Simulation summary

With r²SCAN, we obtain for CuSbTe (space group P-3m1) a calculated band gap of 0.00 eV. With r²SCAN, we obtain for tetragonal SrSc2Hf2Sb2S (space group I4/mmm) a calculated band gap of 0.00 eV. Calculations on triclinic Bi8In3IrTa3SbO28 (space group P1) with HSE yield a calculated band gap of 2.39 eV. With HSE, we obtain for PtSb2(PO4)2(P2O7)2 (space group R-3) a calculated band gap of 2.54 eV. With HSE, we obtain for monoclinic RbAu(OH)4 (space group C2/m) a calculated band gap of 4.13 eV. With HSE, we obtain for pyroxene CaZnGe2O6 a calculated band gap of 4.51 eV. With r2SCAN+U+rVV10, we obtain for orthorhombic Cu23O12 (space group P222) a calculated band gap of 0.00 eV. With HSE, we obtain for monoclinic BiAlS3 (space group Pm) a calculated band gap of 2.74 eV. With r2SCAN+U, we obtain for monoclinic Cu2Mn3(AsO4)3 (space group C2/c) a calculated band gap of 0.69 eV. As measured, PdS2 (Pbca) has a band gap of 0.7 eV. Calculations on triclinic palladium disulfide (space group P-1) with HSE06 with spin-orbit coupling yield a calculated band gap of 1.66 eV. With r2SCAN+rVV10, we obtain for orthorhombic CsC8Te (space group Pmmm) a calculated band gap of 0.00 eV. With r²SCAN, we obtain for monoclinic Bi7SbO12 (space group Pm) a calculated band gap of 1.72 eV. In the lab, BiOI (P4/nmm) shows a band gap of 1.89 eV (matlockite (PbFCl type), single crystal, indirect). Calculations on tetragonal bismuth oxide iodide with DD-r2SCANH with spin-orbit coupling yield a calculated band gap of 2.21 eV. Calculations on monoclinic Ag8NbP7N16 (space group C2) with r2SCANh yield a calculated band gap of 2.79 eV. Calculations on triclinic Al7TiV7BO28 (space group P1) with HSE yield a calculated band gap of 2.34 eV. With HSE, we obtain for GdCu8Mg3Si4PTe3Se12 (space group Pm) a calculated band gap of 1.71 eV. Experiment gives GaTe (C2/m) a band gap of 1.66 eV (layered, 300 K). Calculations on monoclinic gallium(II) telluride (space group C2/m) with HSE yield a calculated band gap of 1.68 eV. With r²SCAN, we obtain for monoclinic Ta3FeCo8 (space group C2/m) a calculated band gap of 0.00 eV. Calculations on monoclinic Hg10GeTcSe4S8 (space group Pc) with HSE yield a calculated band gap of 0.91 eV. Calculations on ZnBeO2 (space group Pmc21) with DD-RSH-CAM with spin-orbit coupling yield a calculated band gap of 6.13 eV. With HSE, we obtain for tetragonal CuGaSnS4 (space group I-4) a calculated band gap of 1.79 eV. With HSE, we obtain for Ca2Eu(BO3)2 (space group C2/c) a calculated band gap of 2.83 eV. With HSE, we obtain for trigonal Ba23Pb(BO3)8P8 (space group P3m1) a calculated band gap of 2.33 eV. Calculations on monoclinic Na8Lu4Bi4HTe16 (space group C2/m) (spin polarisation off) with r2SCAN+rVV10 yield a calculated band gap of 0.00 eV. Calculations on trigonal LiTi9Ta4NS25 (space group P3) with r²SCAN yield a calculated band gap of 0.00 eV. Calculations on Fe7Rh2Ga (space group P4/mmm) with GGA-PBEsol yield a calculated band gap of 0.00 eV. Calculations on PbMg39O40 (space group C2/m) with HSE yield a calculated band gap of 4.10 eV. With HSE, we obtain for monoclinic KGdCuWO6 (space group P21/m) a calculated band gap of 3.70 eV. With HSE, we obtain for monoclinic Rh2Ge3O9 (space group C2/c) a calculated band gap of 2.95 eV. Experimentally, CdS (P63mc) has a band gap of 2.42 eV. Calculations on monoclinic cadmium sulphide (space group C2/m) with HSE yield a calculated band gap of 2.30 eV. Calculations on tetragonal Zn15Sn2Ge15As32 (space group P-4) with HSE yield a calculated band gap of 0.00 eV. Calculations on K2Dy2Cu4Sc2S9 (space group C2/m) with DD-RSH-CAM (remark: 4f levels left out) yield a calculated band gap of 2.03 eV.